Formula	Symmetry	System	Method	Remark	Result	experiment
CuYO2	C2/m	-	PBEsol	-	elastic constant C44 13.40 GPa; highest zone-centre vibration of the computed cell 674.4 cm⁻¹; Poisson's ratio (Hill average) 0.374	-
Mn2FeSi	F-43m	-	HSE06	not the ground state	density of states within about 0.2 eV of the Fermi level 0.500 states/eV per atom; spin polarisation near the Fermi level -58.88 %; largest spin moment on one atom 4.099 μB	-
monoclinic ordered InSe0.25S0.75	Cm	-	MACE-MPA-0+D3(BJ) (machine-learned potential)	-	lowest optical phonon at the zone centre (negative if imaginary) 51.21 cm⁻¹	-
monoclinic Pb2HfGeN4	Cm	at the lattice parameters of Sn2HfGeN4	HSE06	-	theoretical band gap 2.39 eV	-
Lu3TeS2	P-3m1	-	HSE06	-	formation energy -1.73 eV/atom	-
tetragonal NaInGeO4	I-4	-	RPA@r²SCAN	doubtful: it includes the strain energy of another functional's geometry	formation energy -1.87 eV/atom	-
trigonal GeSe	P3m1	-	rVV10	doubtful: it relaxed to a cell whose proportions differ from the given one's by over 8%	volume 27.1 Å³/atom	GeSe (Pnma): volume = 22.57 Å³/atom (diffraction)
monoclinic MgAgSe2O6	C2/m	-	r²SCAN	-	shortest distance from Mg to its first shell of neighbours 2.021 Å; longest distance from Mg to its first shell of neighbours 2.151 Å	-
trigonal BaIrRhO6	P312	-	MACE-MPA-0 (machine-learned potential)	-	volume 15.8 Å³/atom	-
monoclinic GeBiTe2Se	C2	+0.5% (001) biaxial strain	PET-OMat-S+D3(BJ) (machine-learned potential)	-	energy relative to the unstrained cell 0.347 meV/atom; mean in-plane stress, positive in tension 0.340 GPa	-
wolframite-type GaNbO4	-	-	r²SCAN	-	elastic Debye temperature 571.4 K	-
NiAl3	Pmmm	-	PET-OMat-S (machine-learned potential)	-	volume 14.1 Å³/atom	-
Nb	Fddd	-	optB88-vdW	without LO-TO splitting	highest zone-center phonon 220 cm-1	-
orthorhombic HfGaSi	Imma	-	SG4	-	formation energy -0.34 eV/atom	-
tetragonal RuPtCuAl3	I4/mmm	-	optB86b-vdW	doubtful: it includes the strain energy of another functional's geometry	energy of mixing from Ru2CuAl3 and Pt2CuAl3 in the P4/mmm structure -35.35 meV/atom	-
tetragonal Hg2SnGeAs4	I-4	-	PBEsol	doubtful; metallic, and in good metals electrons carry most of the heat; the lattice part leaves out scattering by electrons, so may be too high	mean lattice thermal conductivity at 300 K 1.364 W/(m K); lattice thermal conductivity along the c axis at 300 K 1.184 W/(m K); mean lattice thermal conductivity at 300 K with a single isotope of each element 1.369 W/(m K)	-
wurtzite MgSe	P63mc	+0.75% [11-20] uniaxial strain	DD-PBE0	-	theoretical band gap 4.04 eV	unstrained MgSe (zinc blende, F-43m): band gap = 4.05 eV (300 K)
LaAuAs	P63/mmc	on the lattice of LaPdAs	SevenNet-l3i5 (machine-learned potential)	-	lowest optical phonon at the zone centre (negative if imaginary) -43.98 cm⁻¹	-
tetragonal LiAgZnBr4	I-4	-	HSE06	-	volume 29.7 Å³/atom	-
orthorhombic TeO2	Fdd2	shear strain of +4.5% between the [100] and [010] directions	revTPSS	-	theoretical band gap 3.24 eV	unstrained TeO2 (amorphous): optical gap = 3.44 eV
ZrCdIn2	P4/mmm	-	LAK	-	density of states within about 0.2 eV of the Fermi level 0.259 states/eV per atom	-
monoclinic W2OF8	C2/m	+1.2% (001) biaxial strain	HISS	-	theoretical band gap 1.62 eV	-
Ca2HgF6	Immm	-2.4% biaxial strain in the (001) plane	PBEsol	-	theoretical smallest direct gap 2.927 eV	-
orthorhombic ordered Mg0.75Zn0.25O	Pmmm	-2.4% (001) biaxial strain	PET-OMAD-S (machine-learned potential)	-	energy relative to the unstrained cell 13.20 meV/atom; mean in-plane stress, positive in tension -9.492 GPa	-